DFT results

| Formula | Space group | System | experimental value | Theory | Remark | Result |
|---|---|---|---|---|---|---|
| damiaoite (PtIn2) | - | - | a = 6.36 Å (CaF2 type) | DFT (PBE) | - | cell parameter a 6.466 Å |
| α-SnO | P4/nmm | neutral O vacancy, 32-atom cell, O-rich | - | MACE-MPA-0 (machine-learned potential) | doubtful: it includes the strain energy of another functional's geometry | defect formation energy 3.80 eV |
| hcp Y | P63/mmc | (10-10) surface, 12.5 Å film | - | r²SCAN+rVV10 | - | surface energy γ 1.14 J/m² |
| ordered GaTe0.25Se0.75 | Cm, monoclinic | - | - | PBE0@PBE | - | theoretical band gap Eg 2.01 eV |
| ordered Zr0.5Ti0.5Te2 | P2/m, monoclinic | atomically thin sheet, 1 monolayer | - | DFT (LDA) | doubtful: it includes the strain energy of another functional's geometry | enthalpy of formation -0.70 eV atom⁻¹ |
| ordered Ga0.5Al0.5N(11-20) slab | R3m, rhombohedral | 7.8-Å-thick slab | - | DFT (PBEsol) | - | conduction band minimum below the vacuum level 3.77 eV |
| ZrWC2 | P-6m2 | - | - | MACE-MPA-0 (machine-learned potential) | - | lowest zone-center optical phonon frequency (negative if imaginary) 136.8 cm^-1 |
| InSb2Se4Br | C2/m, monoclinic | - | band gap = 1.35 eV (UV-vis diffuse reflectance) | PBE+D3(BJ) | - | theoretical minimum direct energy gap 1.045 eV |
| 1T-PtTe2(10-10) slab | - | 3.5-Å-thick slab | - | MACE-MPA-0 (machine-learned potential) | - | surface energy γ 0.31 J/m² |
| beta-Si3N4(0001) slab | - | 7.2-Å-thick slab | Si3N4 (phase not stated): mean surface energy = 1.8 J/m² (clean powder) | non-SCC DFTB (tight binding) | - | surface energy γ 1.63 J/m² |
| rock-salt HfN | Fm-3m | neutral O interstitial, 32-atom cell | - | DFT (PBE) | - | largest host-atom relaxation distance 0.293 Å |
| Cd2HgSeTe2(11-20) slab | P3m1, trigonal | 9.0-Å-thick slab | - | hybrid DFT (HSE06) | - | theoretical minimum direct energy gap 1.758 eV |
| α-Ga2O3 | R-3c | (0001) surface, 11.2 Å film | - | DFT (LDA) | doubtful: it includes the strain energy of another functional's geometry | surface energy γ 1.27 J/m² |
| 3R-TaS2 | - | atomically thin sheet, 2L | TaS2 (P63/mmc): work function = 5.6 eV | rev-vdW-DF2 | - | WF 6.16 eV |
| B8 MgTe(10-10) slab | - | 18.1-Å-thick slab | - | PBE+D4 | - | surface energy γ 0.65 J/m² |
| GeCu2O4 | Fddd, orthorhombic | In_Ge defect, 1/4 substitution | - | PET-OMat-S (machine-learned potential) | - | energy of substitution 1.16 eV |
| ordered In0.25Ga0.25Al0.5N | I-4, tetragonal | Vac_In[0] defect, supercell of 32 atoms | - | DFT (PBE) | - | total spin magnetic moment of the cell 0.999 Bohr magnetons; maximum local spin moment 0.162 Bohr magnetons |
| PtNiGeSi(010) slab | Pmc21, orthorhombic | 11.8-Å-thick slab | - | PW91 | - | WF 4.71 eV |
| Mg4ZnCd2O7 | Cm, monoclinic | - | - | DFT (PBE) | - | direction-averaged hole mass mh (harmonic mean) 1.343 m₀; enthalpy of mixing ΔH_mix from the C2/m end members Mg4Zn3O7 and Mg4Cd3O7 15.98 meV/atom |
| TiSi | Cmmm, orthorhombic | Vac_Si[0] defect, Ti-rich limit, 32-atom supercell | - | DFT (PBEsol) | - | defect formation energy 1.03 eV |
| alpha-quartz BeF2(0001) slab | P3121, trigonal | 8.8-Å-thick slab | - | SevenNet-l3i5+D3(BJ) (machine-learned potential) | - | surface energy γ 0.95 J/m² |
| In6AlP7 | I-4m2 | neutral P vacancy (site 3 of 4), 28-atom cell, from the pure elements | - | DFT (LDA) | - | defect formation energy 3.00 eV |
| ordered Hf0.25Zr0.75N | Cmmm, orthorhombic | - | - | optB88-vdW | - | cell volume per atom 12.0 Å³ per atom |
| fcc Cd(111) slab | - | 22.7-Å-thick slab | - | PW91 | doubtful: the k-mesh, or the interpolation on it, may be too coarse | electronic DOS in a window of about ±0.2 eV centered on the Fermi energy 0.304 states/eV per atom |
| ordered Zr0.25Ti0.75Si | Pm, monoclinic | Vac_Si[0] defect (site 2 of 4), supercell of 32 atoms | - | DFT (PBE) | - | average nearest-neighbor outward relaxation at the defect site -0.020 Å; largest host-atom relaxation distance 0.143 Å |
| Sn3S2Se4 | P-3m1, trigonal | - | - | r²SCAN+D3(BJ) | - | cell parameter a 3.772 Å; cell parameter along the c axis 18.46 Å |
| Ga8Al2AsP3Sb6 | P1 | - | - | PET-MAD-S 1.6+D3(BJ) (machine-learned potential) | - | enthalpy of formation -0.30 eV atom⁻¹ |
| InGaNAs | P3m1, trigonal | - | - | DFT (PBE) | - | electronic DOS in a window of about ±0.4 eV centered on the Fermi energy 0.119 states/eV per atom |
| Janus PtSSe | P3m1, trigonal | atomically thin sheet, 1 monolayer | - | PBE+D3(BJ) | - | cleavage energy Ecl 0.65 J/m² |
| HfNbO4 | Pmmn, orthorhombic | - | - | PW91 | doubtful | electronic DOS in a window of about ±0.4 eV centered on the Fermi energy 0.512 states/eV per atom |
| hexagonal BaTiS3 | P63/mmc, hexagonal | - | - | SevenNet-0 (machine-learned potential) | - | enthalpy of formation -1.69 eV atom⁻¹ |
| HfO2 | Pbca | (001) surface, 10.1 Å film | - | PET-OMAD-S (machine-learned potential) | - | surface energy γ 1.72 J/m² |